Simulation summary

## 3C-silver
r2SCAN+D4 results
atomic volume: 17 Å^3/atom
experiment: volume = 17.05 Å³/atom (293 K, diffraction)

## MnCoBi4 (P2/m, no. 10)
SevenNet-l3i5 (machine-learned potential) results
remark: doubtful: it relaxed to a cell whose proportions differ from the given one's by over 8%
atomic volume: 25 Å^3/atom

## Li4AlGa3C4 (P-43m, no. 215)
PBEsol results
remark: doubtful
atomic volume: 10 Å^3/atom

## Mg4Sn2SiGeN8 (P1, no. 1)
SevenNet-0 (machine-learned potential) results
atomic volume: 13 Å^3/atom

## Zn3S2Te (R3, no. 146)
PBEsol results
atomic volume: 22 Å^3/atom

## BaGa4Sn (P3m1, no. 156)
PBEsol results
atomic volume: 23 Å^3/atom

## ordered Ba0.5Sr0.5Te (P4/mmm, no. 123)
r2SCAN+D3(BJ) results
atomic volume: 40 Å^3/atom

## copper chromium disulfide (CuCrS2) (R3m, no. 160)
SevenNet-l3i5 (machine-learned potential) results
atomic volume: 16 Å^3/atom
experiment: volume = 16.20 Å³/atom (4 K, diffraction)

## ordered Na0.5Li0.5Cl (P4/mmm, no. 123)
PBE+D3(BJ) results
atomic volume: 19 Å^3/atom

## rock-salt PbSe (Fm-3m)
PET-OMat-S (machine-learned potential) results
atomic volume: 30 Å^3/atom
experiment: volume = 28.45 Å³/atom (120 K, diffraction)

## PtAl (P4/mmm, no. 123)
PET-OMat-S (machine-learned potential) results
atomic volume: 15 Å^3/atom

## L12 AlCu3 (Pm-3m, no. 221)
PBEsol results
atomic volume: 12 Å^3/atom